First-principles data

Task: estimate the HSE06 result for MgPb4SSe4 [No. 87] (-1% biaxial strain in the (001) plane).
Answer: lattice constant a 9.359 Å, lattice constant c 6.105 Å, density 7.460 g/cm³, mean distance to the nearest neighbour 2.795 Å, shortest distance from S to its first shell of neighbours 2.875 Å and longest distance from S to its first shell of neighbours 3.053 Å

Q: What does HSE06+D3 give for C4H4Cl2 [No. 2] (at 6 GPa)?
A: The lattice constant a is 3.601 Å, the lattice constant b is 5.007 Å, the lattice constant c is 11.46 Å, the density is 1.997 g/cm³, the mean distance to the nearest neighbour is 1.202 Å and the shortest distance from H to its first shell of neighbours is 1.076 Å.

Task: estimate the PBEsol result for Cs4CrGeBr12 [R-3m] (+1.5% uniaxial strain along [0001]).
Answer: lattice constant a 7.454 Å, lattice constant c 37.22 Å, density 4.492 g/cm³, mean distance to the nearest neighbour 2.754 Å, shortest distance from Cr to its first shell of neighbours 2.455 Å and longest distance from Cr to its first shell of neighbours 2.455 Å

Q: What does r2SCAN give for Ti5C4N [No. 71]?
A: The lattice constant a is 3.052 Å, the lattice constant b is 4.307 Å, the lattice constant c is 15.26 Å, the density is 4.990 g/cm³, the mean distance to the nearest neighbour is 2.144 Å and the shortest distance from N to its first shell of neighbours is 2.153 Å.

Q: What does PBEsol give for CaC2 (calcium carbide) [No. 139] (at 6 GPa)?
A: The lattice constant a is 3.697 Å, the lattice constant c is 6.241 Å, the density is 2.496 g/cm³, the mean distance to the nearest neighbour is 1.669 Å, the shortest distance from C to its first shell of neighbours is 1.258 Å and the longest distance from C to its first shell of neighbours is 1.258 Å.
As measured, CaC2 (I, tetragonal, I4/mmm) at ambient pressure has a = 3.89, c = 6.38 Å. As measured, CaC2 (I4/mmm) at ambient pressure has a density of 2.3 g/cm³.

Q: What does PBEsol give for Cr3Au5 [Cmmm] (-3% biaxial strain in the (001) plane) (remark: not the ground state)?
A: The lattice constant a is 7.003 Å, the lattice constant b is 8.191 Å, the lattice constant c is 4.441 Å, the density is 14.87 g/cm³, the mean distance to the nearest neighbour is 2.694 Å and the shortest distance from Cr to its first shell of neighbours is 2.682 Å.

Q: What does HSE06+D3 give for Te [No. 148] (at 1.5 GPa)?
A: The lattice constant a is 12.13 Å, the lattice constant c is 4.582 Å, the density is 6.533 g/cm³, the mean distance to the nearest neighbour is 2.804 Å and the mean distance from the Te site to its 2 nearest neighbours is 2.804 Å.
In the lab, Te (hexagonal chains, P3121) at ambient pressure shows a density of 6.25 g/cm³ (298 K).

Q: What does PBEsol give for fergusonite LuNbO4 [No. 15]?
A: The lattice constant a is 6.940 Å, the lattice constant b is 10.78 Å, the lattice constant c is 5.019 Å, the density is 7.871 g/cm³, the mean distance to the nearest neighbour is 1.937 Å and the β of the conventional cell is 131.8 °.
Experiment gives LuNbO4 (C2/c) a = 6.981, b = 10.827, c = 5.041 Å (single crystal, single-crystal X-ray diffraction, on the paper's own axes).

Q: What does r2SCAN give for Ni7AuIn4 [P-6m2]?
A: The lattice constant a is 4.353 Å, the lattice constant c is 10.61 Å, the density is 10.18 g/cm³ and the mean distance to the nearest neighbour is 2.531 Å.

Task: estimate the r2SCAN result for Mg4Zn3O7 (magnesium zinc oxide) [No. 160].
Answer: lattice constant a 2.993 Å, lattice constant c 51.26 Å, density 5.076 g/cm³, mean distance to the nearest neighbour 2.108 Å, shortest distance from O to its first shell of neighbours 2.092 Å and longest distance from O to its first shell of neighbours 2.140 Å

Q: What does r2SCAN give for intermetallic CrCu7 [No. 225]?
A: The lattice constant a is 7.260 Å, the density is 8.624 g/cm³ and the mean distance to the nearest neighbour is 2.567 Å.

Task: estimate the r2SCAN result for Ga2NAs [No. 160] (-0.8% biaxial strain in the (0001) plane).
Answer: lattice constant a 3.566 Å, lattice constant c 18.07 Å, density 5.719 g/cm³, mean distance to the nearest neighbour 2.090 Å, shortest distance from N to its first shell of neighbours 1.951 Å and longest distance from N to its first shell of neighbours 2.127 Å

Task: estimate the HSE06 result for Al2Se3 (aluminum selenide) [No. 109].
Answer: lattice constant a 7.087 Å, lattice constant c 11.10 Å, density 3.465 g/cm³ and mean distance to the nearest neighbour 2.368 Å
Experimentally, Al2Se3 (α) has a density of 3.91 g/cm³.

Q: What does PBEsol give for intermetallic MoCo5PtAl [No. 38]?
A: The lattice constant a is 4.056 Å, the lattice constant b is 5.249 Å, the lattice constant c is 8.788 Å, the density is 10.88 g/cm³ and the mean distance to the nearest neighbour is 2.489 Å.

Q: What does HSE06 give for 36H-SiC (-1.5% biaxial strain in the (0001) plane)?
A: The lattice constant a is 3.028 Å, the lattice constant c is 90.75 Å, the density is 3.327 g/cm³, the mean distance to the nearest neighbour is 1.861 Å, the shortest distance from Si to its first shell of neighbours is 1.860 Å and the longest distance from Si to its first shell of neighbours is 1.886 Å.
In experiments on unstrained SiC (P3m1), a = 3.078, c = 90.65 Å (diffraction). In experiments on unstrained SiC (alpha, P63mc), the density is 3.15 g/cm³ (single crystal, whisker, from specific gravity).

Task: estimate the r²SCAN+D3(BJ) result for Ge3S4Te2 [No. 156] (+0.5% biaxial strain in the (0001) plane).
Answer: lattice constant a 3.472 Å, density 4.964 g/cm³, mean distance to the nearest neighbour 2.537 Å, shortest distance from S to its first shell of neighbours 2.398 Å, longest distance from S to its first shell of neighbours 2.431 Å and strain normal to the (0001) plane -0.328 %

Q: What does r2SCAN give for intermetallic Mg4Pd2GaAl [No. 187]?
A: The lattice constant a is 4.384 Å, the lattice constant c is 8.598 Å, the density is 4.719 g/cm³ and the mean distance to the nearest neighbour is 2.694 Å.

Task: estimate the r²SCAN+D3(BJ) result for C8H10P2 [No. 14] (at 4 GPa).
Answer: lattice constant a 6.062 Å, lattice constant b 6.917 Å, lattice constant c 8.819 Å, density 1.617 g/cm³, mean distance to the nearest neighbour 1.173 Å and shortest distance from H to its first shell of neighbours 1.089 Å

Q: What does r2SCAN give for YGe3 [Cmcm] (at 4 GPa)?
A: The lattice constant a is 3.949 Å, the lattice constant b is 20.75 Å, the lattice constant c is 3.855 Å, the density is 6.450 g/cm³, the mean distance to the nearest neighbour is 2.576 Å and the shortest distance from Y to its first shell of neighbours is 2.915 Å.

Q: What does r2SCAN give for D022 VPt3 (-1% uniaxial strain along [001])?
A: The lattice constant a is 3.877 Å, the lattice constant c is 7.832 Å, the density is 17.94 g/cm³, the mean distance to the nearest neighbour is 2.742 Å, the shortest distance from Pt to its first shell of neighbours is 2.742 Å and the longest distance from Pt to its first shell of neighbours is 2.755 Å.
When unstrained VPt3 (I4/mmm) is measured, a = 3.839 Å (X-ray powder diffraction).

Task: estimate the r2SCAN result for intermetallic FeCo3Pt [No. 11] (at 4 GPa).
Answer: lattice constant a 5.720 Å, lattice constant b 3.612 Å, lattice constant c 5.748 Å, density 11.96 g/cm³, mean distance to the nearest neighbour 2.455 Å and shortest distance from Co to its first shell of neighbours 2.428 Å

Q: What does PBEsol give for BaYMn4P4 (barium yttrium manganese phosphide) [No. 123]?
A: The lattice constant a is 3.781 Å, the lattice constant c is 11.12 Å, the density is 5.955 g/cm³, the mean distance to the nearest neighbour is 2.411 Å, the shortest distance from Ba to its first shell of neighbours is 3.283 Å and the longest distance from Ba to its first shell of neighbours is 3.781 Å.

Q: What does r2SCAN give for Zr3MoSe6 (zirconium molybdenum selenide) [No. 148]?
A: The lattice constant a is 6.504 Å, the lattice constant c is 18.55 Å, the density is 6.184 g/cm³ and the mean distance to the nearest neighbour is 2.650 Å.

Task: estimate the HSE06 result for BaPdS2 (barium palladium sulfide) [No. 63].
Answer: lattice constant a 6.823 Å, lattice constant b 10.63 Å, lattice constant c 5.700 Å, density 4.945 g/cm³, mean distance to the nearest neighbour 2.557 Å and shortest distance from Ba to its first shell of neighbours 3.153 Å